When hexagonal Sr8Ni2GeSi (space group P-6m2, hexagonal) is calculated with DFT (r2SCAN), the crystallographic density D_x is 3.23 g/cm^3, the formation energy with respect to competing phases is 71 meV atom⁻¹, the E_coh per atom is 2.95 eV per atom and the DOS at E_F is 0.83 per eV per atom.
When orthorhombic TiGa2 (space group Cmcm, orthorhombic) is calculated with DFT (r2SCAN), the total magnetic moment per atom is 0.00 μB/atom.
When monoclinic PbBiO2I (space group C2/m, monoclinic) is calculated with hybrid DFT (HSE06), the calculated electronic band gap is 2.85 eV. Experimentally, PbBiO2I (alloy, I4/mmm) has a band gap of 2.39 eV (optical absorption edge).
We ran DFT (r2SCAN) on tetragonal La2MgO4 (space group P42/ncm, tetragonal) and found that its total magnetic moment per atom is 0.00 μB/atom.
We ran DFT (PBEsol) on cubic Ag3TiS4 (space group P-43m, cubic) and found that its total magnetic moment per atom is 0.00 μB/atom.
We ran DFT (PBEsol) on cubic DyRhBi (space group F-43m, cubic) and found that its formation enthalpy is -0.76 eV per atom.
We ran hybrid DFT (HSE06) on monoclinic BiTaO4 (space group C2/c, monoclinic) and found that its calculated electronic band gap is 4.16 eV. When BiTaO4 (P-1) is measured, the band gap is 3.06 eV (powder, UV-vis diffuse reflectance).
We ran DFT (r2SCAN) on rhombohedral Hf2PI2 (space group R-3m, rhombohedral) and found that its RMS Fermi velocity v_F,rms is 7.61 10⁵ m/s and its mean in-plane plasma energy ħω_p from r²SCAN is 4.44 eV.
We ran hybrid DFT (HSE06) on monoclinic WPoOCl6 (space group C2, monoclinic) and found that its calculated direct gap E_g^dir is 0.62 eV.
When cubic Au4Cd9 (space group I-43m, cubic) (treated as non-magnetic) is calculated with DFT (r2SCAN), the calculated electronic band gap is 0.00 eV.
When tetragonal LaOF (space group P4/nmm, tetragonal) is calculated with DFT (r2SCAN), the maximum zone-center phonon frequency without the nonanalytic correction is 490 cm^-1, the absolute Raman efficiency of the dominant line in the 120–400 cm⁻¹ window is 98.1 10⁻⁹ per cm and steradian, the total Raman dS/dΩ (non-LO modes, 120–400 cm⁻¹) is 253.3 10⁻⁹ per cm and steradian and the Raman area ratio A_peak/A_total (strongest peak within 120–400 cm⁻¹ over full spectrum) is 27 %.
We ran r²SCAN+rVV10 on rhombohedral AgAlS2 (space group R3m, rhombohedral) and found that its volume per atom is 18.2 Å3/atom. In the lab, AgAlS2 (P3m1) shows a volume of 18.14 Å³/atom (diffraction).
When rhombohedral LiCoO2 (space group R3m, rhombohedral) (treated as non-magnetic) is calculated with r²SCAN+U, the formation enthalpy is -1.65 eV per atom. Measurements on LiCoO2 (R-3m) find a formation enthalpy of -678.1 kJ/mol (powder, 298 K, high-temperature oxide melt drop solution calorimetry).
When hexagonal MoMnGaC (space group P63mc, hexagonal) is calculated with DFT (r2SCAN), the RMS Fermi velocity v_F,rms is 3.07 10⁵ m/s.
We ran DFT (r2SCAN) on monoclinic ZrS3 (space group P21/m, monoclinic) and found that its static dielectric constant is 9.8.
We ran DFT (r2SCAN) on monoclinic Ta2N3 (space group C2/m, monoclinic) and found that its volume per atom is 12.0 Å3/atom.
When KPtZn (space group P4/nmm) is calculated with a learned potential, on a structure that the potential relaxed and DFT didn't, the equilibrium volume V_0 from ML force field relaxation only (no DFT relaxation) is 24.11 Å3/atom, the formation energy from a machine-learning potential on its own relaxed structure without DFT relaxation is -0.130 eV per atom and the ΔE_MLIP vs. competing phases (MLIP-relaxed, not DFT-relaxed) is 293 meV atom⁻¹.
When rhombohedral Bi2OTe2 (space group R-3m, rhombohedral) is calculated with r²SCAN with spin-orbit coupling, the E_inv (r2SCAN, negative for inverted bands) is 0.08 eV.
When rhombohedral HfSeS (space group R3m, rhombohedral) is calculated with DFT (r2SCAN), the effective mass of electrons is 0.41 mₑ.
We ran DFT (r2SCAN) on ZrRhBi (space group F-43m) and found that its static dielectric constant is 24.1.
We ran r²SCAN, harmonic on tetragonal ZrZnGa2 (space group P4/mmm, tetragonal) and found that its lowest optical phonon frequency ω_opt(Γ) in r2SCAN (< 0 if imaginary) is 120 cm^-1, its ω_max(Γ) (r2SCAN, no LO-TO splitting) is 241 cm^-1, its ω_min at cell-doubling q-points (r2SCAN, negative if imaginary) is 59 cm^-1, its most negative vibrational frequency with the r2SCAN meta-GGA (0 if all frequencies are real) is 0 cm^-1, its highest lattice vibrational frequency from the r2SCAN meta-GGA is 261 cm^-1 and its r2SCAN phonon frequency averaged over all modes is 156 cm^-1.
When cubic CaYPd2 (space group Fm-3m, cubic) is calculated with r²SCAN, for the best-conducting or the mean polarisation, the ħω_p of the lowest plasmon (most conductive polarisation or polarisation average) is 10.19 eV.
We ran r²SCAN, static, by perturbation theory on tetragonal Rb2NbOCl5 (space group I4mm, tetragonal) and found that its powder-averaged static SHG coefficient is 1.33 pm/V and its maximum co-polarised NLO coefficient d in the static limit is 3.21 pm/V.
We ran DFT (r2SCAN) on orthorhombic Rb4SrZnO4 (space group I222, orthorhombic) and found that its formation enthalpy is -1.56 eV per atom.